DFT results

With PBE, we obtain for orthorhombic SiC in Pmma, orthorhombic a V/N of 10.8 Å³ per atom. In the lab, SiC (R3m) shows a volume of 10.33 Å³/atom (diffraction).